Simulation summary

With r2SCAN meta-GGA, we obtain for Ag1 O8 P2 Pt1 (P-1) a ΔEf of -1.47 eV/atom. With r2SCAN meta-GGA, we obtain for the Sr-Au-In compound Sr2Au3In2 (Cmcm) a ΔEf of -0.71 eV/atom. Calculations on LaPtCuSn2 (I-4m2) with r2SCAN meta-GGA yield a ΔEf of -0.68 eV/atom. With r²SCAN+rVV10, we obtain for the sodium strontium neptunium telluride NaSr2NpTe4 (P2/m) a ΔEf of -1.66 eV/atom. Calculations on Rb3Ce2US6 (C2/m) with r²SCAN+rVV10 yield a ΔEf of -2.00 eV/atom. Calculations on the lanthanum iridium tin germanide La2Ir4Sn3Ge (P-4m2) with r2SCAN meta-GGA yield a ΔEf of -0.69 eV/atom. Calculations on the potassium sodium neptunium oxide K3NaNp2O9 (P-3m1) with r2SCAN meta-GGA yield a ΔEf of -2.47 eV/atom. With r2SCAN meta-GGA, we obtain for the titanium silicide Ti5Si4 (P4_12_12) a ΔEf of -0.82 eV/atom. When it is measured, the formation enthalpy is -707 kJ/mol (direct reaction calorimetry). Calculations on ordered Ta0.5Nb1.5Ru3 (P2_1/m) with r2SCAN meta-GGA yield a ΔEf of -0.26 eV/atom. Calculations on the lanthanum rhodium phosphide LaRh3P (I4mm) with r2SCAN meta-GGA yield a ΔEf of -0.98 eV/atom. Calculations on Hg6SnP4Cl6 (P213) with r2SCAN meta-GGA yield a ΔEf of -0.61 eV/atom. With r²SCAN+rVV10, we obtain for C10H8N4I4 (P-1) a ΔEf of 0.08 eV/atom. With r²SCAN+rVV10, we obtain for Ge1 In2 Na2 S6 (Cc) a ΔEf of -0.92 eV/atom. With r²SCAN+rVV10, we obtain for the barium thorium antimonide BaThSb2 (R-3m) a ΔEf of -1.26 eV/atom. With r2SCAN meta-GGA, we obtain for the La-Pt-Au-Al compound LaPtAuAl2 (P4/nmm) a ΔEf of -1.02 eV/atom. Calculations on the magnesium iridium silicide Mg2Ir2Si (P4/mbm) with r2SCAN meta-GGA yield a ΔEf of -0.60 eV/atom. Calculations on the francium potassium europium bromide Fr2KEuBr6 (Fm-3m) with r²SCAN+rVV10 yield a ΔEf of -1.95 eV/atom. With r2SCAN meta-GGA, we obtain for Cs2LiCr(CN)6 (P21/c) a ΔEf of -0.25 eV/atom. Calculations on (C6H4O2)(C6I2F4) (P-1) with r²SCAN+rVV10 yield a ΔEf of -0.34 eV/atom. Calculations on As1 K1 Na2 O4 (Pmn2_1) with r2SCAN meta-GGA yield a ΔEf of -1.88 eV/atom. With r2SCAN meta-GGA, we obtain for Fe4Ni2GeSi (P-4m2) a ΔEf of -0.21 eV/atom. With r2SCAN meta-GGA, we obtain for Ba1 In1 O6 Te1 (P312) a ΔEf of -1.70 eV/atom. With r2SCAN meta-GGA, we obtain for Mo3Ga8 (C2/m) a ΔEf of -0.15 eV/atom. With r2SCAN meta-GGA, we obtain for Ba2Cu2PaS5 (C2/m) a ΔEf of -1.73 eV/atom.